Calculated properties

When trigonal Hf3C2O [P-3m1] is calculated with HSE12s+SOC, the average volume per atom is 12 Å3/atom.
When monoclinic TlFeS2 [C2/m] is calculated with LDA (remark: not the ground state; doubtful), the DOS within ~0.4 eV of E_F is 0.601 states/eV per atom.
We ran PET-OMat-S (machine-learned potential) on HgAs2O6 [P-31m] and found that its orientation-averaged phonon thermal conductivity at 300 K is 6.420 W m⁻¹ K⁻¹, its κ_L perpendicular to c at 300 K is 8.216 W m⁻¹ K⁻¹, its lattice thermal conductivity parallel to c (300 K) is 2.830 W m⁻¹ K⁻¹ and its lattice thermal conductivity (κ_xx + κ_yy + κ_zz)/3 at 300 K with one isotope per element is 6.444 W m⁻¹ K⁻¹.
We ran ωB97X on cubic Mg2GeO4 (magnesium orthogermanate) [Fd-3m] and found that its calculated E_g^dir is 10.43 eV. In the lab, Mg2GeO4 (spinel, Fd-3m) shows an optical gap of 5.1 eV (film, spectroscopic ellipsometry).
We ran revPBE0 on RaP2O6 [P-31m] and found that its calculated E_g^dir is 7.302 eV.
When Ti3Fe [Immm] is calculated with LDA, the DOS within ~0.2 eV of E_F is 1.127 states/eV per atom and the mean Fermi velocity ⟨v_F⟩ is 2.296 10⁵ m/s.
When Fr3CsPt2H4 [Amm2] (+3% biaxial strain in the (100) plane) is calculated with r2SCAN, the average volume per atom is 29 Å3/atom.
We ran r2SCAN on BaSrB2S5 [P1] and found that its low-frequency dielectric constant is 8.
When orthorhombic Li3ClI2 [Imm2] is calculated with mTASK, the calculated E_g^dir is 7.647 eV.
When tetragonal HfRhCuSi2 [I-4m2] is calculated with PBEsol, the DOS within ~0.2 eV of E_F is 0.437 states/eV per atom, the Voigt–Reuss–Hill shear modulus is 67.71 GPa, the VRH Young's modulus is 181.1 GPa, the elastic stiffness c11 is 220.9 GPa, the elastic stiffness c12 is 161.1 GPa and the elastic stiffness c13 is 154.7 GPa.
We ran SevenNet-l3i5 (machine-learned potential) on Sc2Mn2Ni3Rh [Fmmm] and found that its average volume per atom is 14 Å3/atom.
We ran vdW-DF-cx on orthorhombic SrCa3Te4 [Cmmm] and found that its calculated band gap is 1.5 eV.
We ran HSE06 on KCN [Pmmn] and found that its calculated band gap is 6.9 eV.
We ran r2SCAN on monoclinic Cs2NaLi3F6 [C2] (remark: doubtful) and found that its harmonic average of the effective mass of holes over crystal directions is 1.807 m0.
When orthorhombic TiMo2Co [Imm2] is calculated with PBEsol, the magnetization M is 0.3 μ_B/atom.
When monoclinic RaSe2 [C2/c] is calculated with r2SCAN, the maximum zone-centre vibrational frequency of the computational cell is 246.6 1/cm.
When CsNa2As [R3m] is calculated with r2SCAN, the average volume per atom is 37 Å3/atom.
When SrCu2Ga [C2/m] is calculated with HISS, the average volume per atom is 21 Å3/atom. Experiment gives SrCu2Ga (R-3m) a volume of 20.96 Å³/atom (diffraction).
When fcc iridium (-0.8% uniaxial deformation along [110]) is calculated with PET-MAD-S 1.6 (machine-learned potential), the E(ε) − E(0) is 1.253 meV/atom and the σ_uniaxial (tensile > 0) is -3.698 GPa.
We ran LDA on orthorhombic InPO4 (indium phosphate) [Cmmm] (remark: doubtful: it includes the strain energy of another functional's geometry) and found that its enthalpy of formation is -1.9 eV atom⁻¹.
When trigonal AlSCl [P3m1] ([1-100] axis strained by +1.5%, remaining dimensions unchanged) is calculated with HSE06+D3 (remark: doubtful: the cell may not be fully relaxed), the min. Cl–1NN distance is 2.076 angstrom and the longest Cl–neighbour distance in the first coordination sphere is 2.076 angstrom.
We ran PBEsol on B2 VRu [Pm-3m] (biaxial ε_∥ = -2%, (111) plane) and found that its average volume per atom is 13 Å3/atom. When unstrained VRu (Pm-3m) is measured, the volume is 13.37 Å³/atom (diffraction).
We ran PBEsol on trigonal SnGe4Pb7 [P3m1] and found that its enthalpy of formation is 0.2 eV atom⁻¹.
We ran r2SCAN on tetragonal GaAl2P2As [I-4m2] (+4.5% uniaxial deformation along [110]) and found that its min. optical phonon freq. at Γ (imag. as negative) is 101.8 1/cm, its orientation-averaged phonon thermal conductivity at 300 K is 44.46 W m⁻¹ K⁻¹, its κ_L perpendicular to c at 300 K is 51.82 W m⁻¹ K⁻¹ and its lattice thermal conductivity (κ_xx + κ_yy + κ_zz)/3 at 300 K with one isotope per element is 45.65 W m⁻¹ K⁻¹.
We ran RS-DDH on cubic double perovskite Ba2ScTaO6 and found that its calculated E_g^dir is 5.212 eV. Measurements on it find a band gap of 4.66 eV (powder, diffuse reflectance).
We ran PBEsol on tetragonal Hf5Pd3 [P4/mmm] and found that its min. optical phonon freq. at Γ (imag. as negative) is 44.63 1/cm.
We ran r2SCAN on Be2HgZn3Te6 [P3m1] (remark: without LO-TO splitting) and found that its highest phonon wavenumber at q = 0 (without LO–TO splitting) is 481 1/cm.
When hexagonal MnSi2 (manganese disilicide) [P6_422] (in the unit cell of VSi2) is calculated with r2SCAN, the magnetization M is 0.6 μ_B/atom.
When monoclinic FrAgF5 [C2/m] (biaxial ε_∥ = -1%, (010) plane) is calculated with r2SCAN, the min. optical phonon freq. at Γ (imag. as negative) is 54.93 1/cm.
When FeB [Cmcm] (+1.2% biaxial strain in the (001) plane) is calculated with r2SCAN+rVV10, the magnetization M is 1.0 μ_B/atom. When unstrained FeB (beta-FeB type, Pnma) is measured, the saturation moment per atom is 0.55 μB (4 K, magnetometry).
When hexagonal YNiBi [P6_3/mmc] is calculated with LDA, the min. optical phonon freq. at Γ (imag. as negative) is -114.7 1/cm.
When GaAl2As2Sb [I-4m2] (at 1.5 GPa) is calculated with LDA, the average volume per atom is 24 Å3/atom.